First-principles data

monoclinic GeCu2O4 (C2/c, monoclinic), +1.2% uniaxial strain along [100] by hybrid DFT (HSE06) → net moment 0.00 μB per atom
rhombohedral NaAlHf2O6 (R3, rhombohedral) by DFT (PBEsol) → volume 11.5 Å³ per atom
Mg4CuAg (P4/mmm) by hybrid DFT (HSE06) → volume 18.8 Å³ per atom
tetragonal V8Au (I4/mmm, tetragonal) by PET-OMat-S (machine-learned potential) → energy of formation -0.05 eV per atom
orthorhombic BePbPAs (I212121, orthorhombic) by PET-OMat-S (machine-learned potential) → lowest optical phonon at the zone centre (negative if imaginary) 65.95 cm⁻¹
orthorhombic BaAlGaSe4 (Ama2, orthorhombic), +3% uniaxial strain along [001], other dimensions held by DFT (r2SCAN) → energy relative to the unstrained cell 6.562 meV/atom, uniaxial stress, positive in tension 2.373 GPa
MgScYAl (F-43m) by DFT (r2SCAN) (remark: without LO-TO splitting) → top optical phonon 261 cm⁻¹
orthorhombic sulfur dioxide (Aea2, orthorhombic) by rVV10 → lowest optical phonon at the zone centre (negative if imaginary) 73.66 cm⁻¹
rhombohedral BaSrZr2O6 (R3, rhombohedral) by r²SCAN+D3(BJ) → static permittivity 13.9
rhombohedral Hf3Ta3Sn2 (R32, rhombohedral) by DFT (PBEsol) → energy of formation -0.13 eV per atom
GaInNAs (Pmn21), -1% biaxial strain in the (001) plane by PET-OMat-S (machine-learned potential) → volume 19.2 Å³ per atom
NbRuCu (I4mm) by DFT (PBEsol) → resistivity times mean free path, ρλ (mean over directions) 18.57 10⁻¹⁶ Ω m², resistivity times mean free path, ρλ (in the basal plane) 18.80 10⁻¹⁶ Ω m², resistivity times mean free path, ρλ (along c) 18.11 10⁻¹⁶ Ω m², Poisson's ratio (Hill average) 0.374
Ca2PdZn3 (R-3m) by HSEsol+SOC → volume 19.1 Å³ per atom
monoclinic PdTeSe (P21/c, monoclinic), +1.6% uniaxial strain along [010], other dimensions held by rVV10 (remark: without LO-TO splitting) → top optical phonon 186 cm⁻¹
orthorhombic Cs2La2ZnCdS6 (Amm2, orthorhombic) by DFT (r2SCAN) → static permittivity 11.1
Lu2AlSi2 (Immm) by DFT (r2SCAN) → volume 18.9 Å³ per atom [experiment: volume 19.07 Å³/atom (diffraction)]